{"compound": "SiGe", "space_group": "Iba2", "method": "r²SCAN", "volume [Å³ per atom]": 19.6}
{"compound": "Al2CuCo (100)", "space_group": "Pmn21", "system": "film thickness 8.3 Å", "method": "PBEsol", "density of states within about 0.2 eV of the Fermi level [states/eV per atom]": 0.376}
{"compound": "Ga2InP3", "space_group": "I-4m2", "system": "neutral V(Ga), 30-atom host supercell", "method": "LDA", "calculated widest gap near the Fermi level [eV]": 0.882, "calculated gap between filled and empty levels [eV]": 0.000}
{"compound": "PdTeSe", "space_group": "P213", "method": "PBEsol", "density [g/cm³]": 8.087, "mean distance to the nearest neighbour [Å]": 2.624, "lattice constant a [Å]": 6.358, "mean distance from Se to its 4 nearest neighbours [Å]": 2.630, "mean distance from Te to its 4 nearest neighbours [Å]": 2.696}
{"compound": "lithium aluminium oxide (001)", "space_group": "P41212", "system": "film thickness 11.0 Å", "method": "rigid-ion Morse (force field)", "surface energy [J/m²]": 2.00}
{"compound": "CrW4 (0001)", "space_group": "R-3m", "system": "film thickness 9.0 Å", "method": "PBE", "work function [eV]": 4.15}
{"compound": "caesium silver antimony chloride double perovskite", "space_group": "Fm-3m", "method": "PET-OMAD-S+D3(BJ) (machine-learned potential)", "volume [Å³ per atom]": 28.4, "lab value": "volume 30.32 Å³/atom (213 K, diffraction)"}
{"compound": "W2S3Te", "space_group": "Pmn21", "system": "freestanding sheet, number of layers: 1", "method": "LDA", "remark": "doubtful", "electron affinity [eV]": 4.43}
{"compound": "CdSnPbCl6", "space_group": "P312", "method": "PBEsol", "density [g/cm³]": 4.304, "mean distance to the nearest neighbour [Å]": 2.685, "lattice constant a [Å]": 6.970, "lattice constant c [Å]": 5.970, "mean distance from Sn to its 6 nearest neighbours [Å]": 2.823, "mean distance from Pb to its 6 nearest neighbours [Å]": 2.872}
{"compound": "Sn2Zn3CdO8", "space_group": "Imm2", "method": "HSE06@PBE", "calculated widest gap near the Fermi level [eV]": 2.561, "calculated gap between filled and empty levels [eV]": 2.561}
{"compound": "CdMg4S5", "space_group": "Cm", "system": "neutral V(S) (site 3 of 5), 30-atom host supercell", "method": "PBE", "mean outward shift of the defect site's first shell of neighbours [Å]": -0.183, "largest shift of a host atom [Å]": 0.254}
{"compound": "CdI2-type magnesium diiodide", "method": "PBE+D3(BJ)", "hole mass (harmonic mean over directions) [m_e]": 0.685}
{"compound": "VScSi4", "system": "slab model of the (110) surface, ~8 Å thick, indexed on the ordered crystal's axes, outermost Sc replaced by Y", "method": "PBEsol", "remark": "doubtful: the cells may differ in a second way, such as a distortion that only some of them made, so their differences needn't come from the stated change", "net moment [μB per atom]": 0.05}
{"compound": "AuLiI4", "space_group": "P21/c", "method": "PET-MAD-S 1.6 (machine-learned potential)", "remark": "doubtful: it includes the strain energy of another functional's geometry", "energy of formation [eV per atom]": -0.67}
{"compound": "Nb3Ta", "space_group": "Fm-3m", "method": "PBE", "density of states within about 0.2 eV of the Fermi level [states/eV per atom]": 1.458, "mean Fermi velocity [10⁵ m/s]": 5.363}
{"compound": "stannite-type copper iron tin selenide", "system": "neutral V(Sn), 32-atom host supercell", "method": "PBEsol", "remark": "doubtful", "net spin moment of the cell [μB]": 0.857}